Calculated properties

ωB97X run on Zn₂Hg₂SSe₃ (P3m1), in the unit cell of Cd₂Hg₂SSe₃ finished: calculated minimum direct energy gap = 4.646 eV
PET-OMat-S (machine-learned potential) run on Sn₂TiO₄ (P4₂/mbc), +1.5% equibiaxial strain in (001) finished: cell volume per atom = 16.4 Å³ per atom
HSE06+D3(BJ) run on C₂H₉N₄O₄P (Cc) finished: calculated minimum direct energy gap = 6.425 eV
DFT-PBEsol run on Sr₂ZrHfO₆ (C2/m) finished: electron effective mass = 0.60 m_e
optB88-vdW run on CsB₃S₅ (P1), uniaxial [100] strain of +3% (remark: doubtful) finished: reciprocal of the direction-averaged inverse hole effective mass = 2.189 m_e
r²SCAN+rVV10 run on C3H3IO2 (Cmce), at 1.5 GPa finished: electron effective mass = 1.77 m_e
vdW-DF2 run on Ca₃LaS₄ (Cmmm) finished: electronic DOS in a window of about ±0.2 eV centered on the Fermi energy = 0.271 states/eV per atom
DFT-HSE06 run on YFeZn₅ (P4/mmm) (remark: not the ground state) finished: enthalpy of formation = -0.05 eV per atom
DFT-r2SCAN run on Rb2LiNiF6 (Fm-3m), spins ferromagnetic finished: magnetization M = 0.10 μ_B/atom
MACE-MPA-0 (machine-learned potential) run on VRhCoIr (Pmmm) finished: enthalpy of formation = -0.34 eV per atom
DFT-r2SCAN run on NaAuTe (P6₃/mmc) finished: calculated bandgap = 0.00 eV
HSE06+D3 run on SnSSe (Pmn2₁) finished: calculated bandgap = 1.56 eV [experiment: SnSSe (alloy, P-3m1): band gap 1.59 eV (nanostructure, diffuse reflectance)]